monoclinic Li<sub>2</sub>Mn<sub>3</sub>NbO<sub>8</sub> (C2/m, No. 12) was studied in r2SCAN+U, where its volume per atom equals 10.9 Å³/atom.
RbNaSn2 (P21/c) was studied in r2SCAN meta-GGA, where its volume per atom equals 40.9 Å³/atom.
Within DFT-LDA, hexagonal NbTeSe (P6<sub>3</sub>mc, No. 186) is found to have a volume per atom of 22.4 Å³/atom.
Measurements on KBiO2 (C2/c) find a volume of 18.92 Å³/atom (diffraction). monoclinic KBiO<sub>2</sub> (P2/c, No. 13) was studied in r2SCAN meta-GGA, where its volume per atom equals 18.7 Å³/atom.
orthorhombic Cs<sub>2</sub>MgPb (Cmcm, No. 63) was studied in r2SCAN meta-GGA, where its volume per atom equals 49.1 Å³/atom.
tetragonal Ba<sub>5</sub>Te<sub>3</sub>F<sub>4</sub> (P4/mmm, No. 123) was studied in r2SCAN meta-GGA, where its volume per atom equals 28.9 Å³/atom.
trigonal MgZn<sub>2</sub>As<sub>2</sub> (P-3m1, No. 164) was studied in r2SCAN meta-GGA, where its volume per atom equals 19.0 Å³/atom.
Na2CrTcO6 (P21/c) was studied in r2SCAN+U, where its volume per atom equals 10.5 Å³/atom.
rhombohedral LiN<sub>3</sub> (R-3m, No. 166) was studied in r2SCAN meta-GGA, where its volume per atom equals 10.9 Å³/atom.
Within r2SCAN meta-GGA, trigonal LuCoTeO<sub>6</sub> (P312, No. 149) is found to have a volume per atom of 11.5 Å³/atom.
In the lab, TlTe0.5S1.5 (Pnma) shows a volume of 27.41 Å³/atom (293 K, diffraction). Within r2SCAN+rVV10, orthorhombic ordered TlTe<sub>0.5</sub>S<sub>1.5</sub> (Pnma, No. 62) is found to have a volume per atom of 27.2 Å³/atom.
As measured, Cu3TeS3Cl (R3m) has a volume of 20.34 Å³/atom (293 K, diffraction). Within DFT (PBE), rhombohedral Cu<sub>3</sub>TeS<sub>3</sub>Cl (R3m, No. 160) is found to have a volume per atom of 20.6 Å³/atom.
cubic MgBe<sub>13</sub> (Fm-3c, No. 226) was studied in r2SCAN+rVV10, where its volume per atom equals 9.1 Å³/atom.
Within r2SCAN meta-GGA, trigonal Sr<sub>2</sub>Be<sub>3</sub>O<sub>5</sub> (P321, No. 150) is found to have a volume per atom of 12.4 Å³/atom.
Within r2SCAN meta-GGA, rhombohedral CaMo<sub>6</sub>Se<sub>2</sub>S<sub>6</sub> (R-3, No. 148) is found to have a volume per atom of 19.3 Å³/atom.
triclinic Ba<sub>2</sub>TeCl<sub>3</sub> (P-1, No. 2) was studied in r2SCAN+rVV10, where its volume per atom equals 33.6 Å³/atom.
Sr2ScRuO6 (P21/m) was studied in r2SCAN meta-GGA, where its volume per atom equals 12.7 Å³/atom.
triclinic Ti<sub>15</sub>N<sub>2</sub> (P-1, No. 2) was studied in r2SCAN meta-GGA, where its volume per atom equals 15.7 Å³/atom.
Within r2SCAN meta-GGA, rhombohedral Ba<sub>2</sub>SrUO<sub>6</sub> (R-3, No. 148) is found to have a volume per atom of 17.4 Å³/atom.
When SbTeI (C2/m) is measured, the volume is 34.63 Å³/atom (diffraction). trigonal SbTeI (P3m1, No. 156) was studied in r2SCAN+rVV10, where its volume per atom equals 36.4 Å³/atom.
hexagonal Laves phase ZrAl<sub>2</sub> was studied in DFT (PBE), where its volume per atom equals 17.7 Å³/atom.
Within r2SCAN+U, Co2Sc3F15 (Pm) is found to have a volume per atom of 15.9 Å³/atom.
Within r2SCAN meta-GGA, rhombohedral Na<sub>2</sub>FeRuO<sub>6</sub> (R3, No. 146) is found to have a volume per atom of 11.6 Å³/atom.
cubic CsCu<sub>3</sub>Se<sub>3</sub> (Pm-3n, No. 223) was studied in DFT (PBEsol), where its volume per atom equals 22.0 Å³/atom.
As measured, ScPd2Sn (Fm-3m) has a volume of 17.19 Å³/atom (diffraction). Within r2SCAN meta-GGA, Heusler ScPd<sub>2</sub>Sn (Fm-3m, No. 225) is found to have a volume per atom of 17.5 Å³/atom.
In experiments on AgFeO2 (R-3m), the volume is 12.39 Å³/atom (diffraction). Within DFT (PBE), 3R-AgFeO<sub>2</sub> is found to have a volume per atom of 12.7 Å³/atom.
Experimentally, HfPdSn (F-43m) has a volume of 20.83 Å³/atom (diffraction). Within DFT (PBEsol), half-Heusler HfPdSn is found to have a volume per atom of 20.7 Å³/atom.
Within r2SCAN meta-GGA, K2RuSbO6 (R3) is found to have a volume per atom of 15.0 Å³/atom.
Within HSE06 hybrid DFT, monoclinic SrCuF<sub>5</sub> (C2/c, No. 15) is found to have a volume per atom of 15.4 Å³/atom.
As measured, RbClO3 (R3m) has a volume of 17.51 Å³/atom (diffraction). rhombohedral RbClO<sub>3</sub> (R3m, No. 160) was studied in r2SCAN0, where its volume per atom equals 17.1 Å³/atom.
Within r2SCAN meta-GGA, monoclinic Bi<sub>2</sub>B<sub>3</sub>O<sub>6</sub>(PO<sub>4</sub>) (C2, No. 5) is found to have a volume per atom of 12.1 Å³/atom.
tetragonal LaMnN<sub>2</sub> (I-42d, No. 122) was studied in DFT (PBE), where its volume per atom equals 13.8 Å³/atom.